Calculated properties

ZrPtSi2 [Pmn2_1], (010) facet, film thickness 11.5 Å by PET-MAD-S 1.6 (machine-learned potential) => surface energy 1.77 J/m²
GeBiSb3Te7 [P3m1], neutral vacant antimony site (Va_Sb) (site 2 of 3), simulation box of 36 atoms by r2SCAN+rVV10 => mean outward shift of the defect site's first shell of neighbours 0.007 Å, largest shift of a host atom 0.206 Å
TaTiC2 [P4/mmm], neutral tantalum on the titanium site (Ta_Ti), simulation box of 32 atoms by r2SCAN+rVV10 => density of states within about 0.4 eV of the Fermi level 0.285 states/eV per atom
Mn3Sn [P6_3/mmc], (0001) facet, film thickness 8.5 Å by PBEsol => mean distance to the nearest neighbour 2.518 Å, distance between the film's outermost nuclei 6.916 Å, shortest distance between two atoms 2.424 Å
corundum-type In2O3 [R-3c] by SevenNet-l3i5+D3(BJ) (machine-learned potential) => volume 13.0 Å³ per atom; vs lab value: volume = 12.61 Å³/atom (diffraction)
Sc2SeTe2, neutral Te vacancy in a sheet, 35-atom cell by WC (remark: doubtful) => net spin moment of the cell 0.496 μB, largest spin moment on one atom 0.071 μB
Mo2C [P-3m1], (11-20) facet, film thickness 4.6 Å by PBE => mean distance to the nearest neighbour 2.060 Å, distance between the film's outermost nuclei 3.242 Å, shortest distance between two atoms 2.028 Å
Y2TaNbO8 [P2] by r²SCAN => formation energy -3.56 eV per atom
Cd3ZnS2Se2 [Cm], (010) facet, film thickness 10.3 Å by PBEsol => surface energy 0.35 J/m²
Pt2Ga3 [P-3m1] by r²SCAN => formation energy -0.64 eV per atom
CdPbSSe [R3m], (11-20) facet, film thickness 4.1 Å by PBE => surface energy 0.23 J/m²
Nb4P4Se3S [C2] by SevenNet-0 (machine-learned potential) => bulk modulus 114 GPa
HfSnZrTiS8 [P2/m] by PBE+D3(BJ) => mean distance from Hf to its 6 nearest neighbours 2.536 Å, mean distance from Sn to its 6 nearest neighbours 2.565 Å
CuAlTe2 [I-42d], (110) surface, 6.5 Å film by PBEsol+D3 (remark: doubtful: it includes the strain energy of another functional's geometry) => surface energy 0.52 J/m²
Bi-I, substitutional lead dopant (Pb_Bi), doped with 3.12% lead by PBE => lattice constant a 4.565 Å, lattice constant c 12.15 Å, mean distance from the doped site to its 3 nearest neighbours 3.144 Å, change in volume per atom 0.012 %
TiS [P-6m2] by PET-OMat-S (machine-learned potential) => formation energy -1.48 eV per atom; vs lab value: TiS (P63/mmc): formation enthalpy = -65 kcal/mol (298 K)